tetragonal AgGaS2, In_Ga, doped with 10% indium
functional: CAM-B3LYP
theoretical largest energy gap near the Fermi level: 4.842 eV
theoretical electronic gap between occupied and empty levels: 4.842 eV
experiment: undoped AgGaS2 (I-42d): band gap = 2.65 eV